Calculated properties

Calculations on Co2PBi [P-6m2] with DFT-PBEsol yield a density of states N(E) averaged over approximately E$_F$ ± 0.2 eV of 0.463 states/eV per atom and a mean carrier speed at the Fermi energy of 4.539 10⁵ m/s.

With DFT (LDA), we obtain for BaSrHfTiO6 [F-43m] (+3.6% biaxial strain in the (110) plane) a calculated lowest direct band-gap energy E$_{dir}$ of 2.253 eV.

Calculations on Fe [Im-3m] (started as Fmmm) with DFT-PBEsol yield a V/N of 10.9 Å3/atom. In experiments on Fe (Im-3m), the volume is 11.64 Å³/atom (10 K, diffraction).

With DFT-r2SCAN, we obtain for vanadia [I4/mmm, no. 139] a density of states N(E) averaged over approximately E$_F$ ± 0.2 eV of 0.243 states/eV per atom.

With DFT-r2SCAN, we obtain for calcium peroxide [I4/mmm, no. 139] a calculated lowest direct band-gap energy E$_{dir}$ of 3.628 eV.

Calculations on beta-tellurium trioxide with DFT-PBE yield a V/N of 12.2 Å3/atom. In the lab, it shows a volume of 11.27 Å³/atom (diffraction).

Calculations on MgAl [R$\bar{3}$m, no. 166] with DFT-PBE yield a V/N of 19.9 Å3/atom.

Calculations on YScN$_2$ [P4/mmm, no. 123] with vdW-DF2 (remark: doubtful: the gap is so narrow that the bands may be inverted) yield an electron effective mass m* of 0.24 m_0.

Calculations on ScYO3 [R-3c] with DFT-PBEsol (remark: doubtful) yield a unit-cell parameter c of 14.73 angstrom and a mean Y-site bond distance (CN = 6) of 2.237 angstrom.

With AM05, we obtain for cubic titania [Fm$\bar{3}$m, no. 225] an isotropic Poisson ratio (VRH) of 0.350. When TiO2 (phase not stated) is measured, the Poisson's ratio is 0.28 (polycrystal, 298 K).

Calculations on TiTa [Cmmm, no. 65] (-1.5% strain applied along the [100] axis) with EAM (force field) yield an E$_{strained}$ − E$_{unstrained}$ of 0.819 meV/atom and a uniaxial stress σ (positive in tension) of -0.958 GPa.

With PBE0@PBE, we obtain for H2SeO3 [P1] (at 4 GPa) a calculated lowest direct band-gap energy E$_{dir}$ of 7.080 eV.

With bond-order (force field), we obtain for ZnTe [F-43m] (+3% biaxial strain in the (001) plane, other dimensions held) an E$_{strained}$ − E$_{unstrained}$ of 16.91 meV/atom and a direction-averaged in-plane stress σ$_{ip}$ (positive for tension) of 2.971 GPa.

With DFT-PBE, we obtain for YAl$_2$BN$_4$ [Pm, no. 6] an electron effective mass m* of 0.34 m_0.

With DFT-PBE, we obtain for beta-manganese dioxide (remark: not the ground state) a highest spin moment of any atom of 2.557 μB. Measurements on MnO2 (P42/mnm) find an ordered moment of 2.34 μB (rutile, for Mn, neutron scattering).

Calculations on Ti$_3$AlB [Pm$\bar{3}$m, no. 221] (uniaxial strain ∥ [110]: -3.6%, transverse dimensions constant) with DFT-PBE yield a density of states N(E) averaged over approximately E$_F$ ± 0.2 eV of 0.594 states/eV per atom, an E$_{strained}$ − E$_{unstrained}$ of 17.55 meV/atom and a uniaxial stress σ (positive in tension) of -10.33 GPa.